When Tl3OCl [P63/mmc] is calculated with HSE06, the calculated electronic band gap is 2.0 eV.

Measurements on Co0.5Zn0.5Fe2O4 (alloy, Fd-3m) find a saturation moment per atom of 0.8286 μB (nanostructure, 4 K, VSM to 10 T). When ZnCoFe4O8 [R3m] is calculated with HSE06 (remark: the magnetic order is undecided), the total magnetic moment per atom is 0.9 μ_B/atom.

We ran r2SCAN+U on Fe7Ti3O15 [Cc] and found that its calculated minimum direct band gap is 0.87 eV.

We ran HSE06 on HgAl2S4 [Fd-3m] and found that its calculated electronic band gap is 2.4 eV.

We ran r2SCAN on CdSO4 [F-43m] and found that its total magnetic moment per atom is 0.0 μ_B/atom.

We ran r2SCAN on Li2LaTa2O7 [I4/mmm] and found that its shear elastic modulus is 73 GPa and its modulus of elasticity is 181 GPa.

When nickel orthotitanate (Ni2TiO4) [Fd-3m] is calculated with PBEsol+DMFT at 600 K, paramagnetic, the largest instantaneous local magnetic moment along one axis from DMFT is 1.90 μB, the largest long-lived local moment along one axis in paramagnetic DMFT is 1.86 μB and the calculated energy gap of the paramagnetic state from dynamical mean-field theory is 3.86 eV.

When c-silicon is calculated with HSE06, the total magnetic moment per atom is 0.0 μ_B/atom.

We ran r2SCAN on Ti6Pd7Al16 [Fm-3m] and found that its average volume per atom is 15 A^3/atom.

We ran r2SCAN+U on Magnéli phase V8O15 and found that its shear elastic modulus is 102 GPa and its modulus of elasticity is 263 GPa.

We ran r2SCAN+U on RbNiCoF6 [Imma] and found that its shear elastic modulus is 30 GPa and its modulus of elasticity is 77 GPa.

When KZnSb [P-6m2] is calculated with r2SCAN, the formation energy is -0.5 eV per atom.

We ran r2SCAN+rVV10 on the (001) surface of ScAsTe [P4/nmm] and found that its vacuum work function is 5.9 eV.

We ran r2SCAN on BaGdZn2Ge2 [P63/mmc] and found that its mass density is 6.59 g/cc, its formation energy ΔEcp relative to the most competing phases is 8 meV per atom, its cohesive energy is 3.45 eV per atom and its electronic density of states at the Fermi level N(EF) is 0.24 per eV per atom.

We ran r2SCAN+rVV10 on Ti5Ni3 [R-3m] and found that its calculated electronic band gap is 0.0 eV.

When LiV2N3 [Cmcm] is calculated with r2SCAN, the calculated electronic band gap is 0.0 eV.

We ran r2SCAN on LaYMn4Si4 [P4/mmm] and found that its total magnetic moment per atom is 0.0 μ_B/atom.

As measured, K2O (Fm-3m) has a volume of 22.22 Å³/atom (diffraction). We ran r2SCAN on antifluorite potassium oxide and found that its average volume per atom is 21 A^3/atom.

As measured, SnTe (Fm-3m) has a bulk modulus of 43.5 GPa (cubic, 300 K). When rocksalt tin telluride is calculated with r2SCAN, the K0 is 44 GPa.

We ran the RPA on formation and cohesion (on r2SCAN's orbitals) on BeAl2SiN4 [Pmn21] and found that its formation energy E_f at the RPA level is -1.45 eV per atom and its cohesive energy in the random-phase approximation is 5.60 eV per atom.

When BaPtSi3 [I4mm] is calculated with r2SCAN, the mass density is 7.02 g/cc, the formation energy ΔEcp relative to the most competing phases is 14 meV per atom, the cohesive energy is 4.99 eV per atom and the electronic density of states at the Fermi level N(EF) is 0.33 per eV per atom.

When the (107) surface of Ba2Cu6P5 [I4/mmm] is calculated with r2SCAN, the specific surface energy is 0.6 J m-2.

We ran r2SCAN on Hf2Co3Ni4 [C2/m] and found that its K0 is 197 GPa.

When anti-Ruddlesden–Popper Ca4As2O [I4/mmm] is calculated with r2SCAN, the K0 is 62 GPa.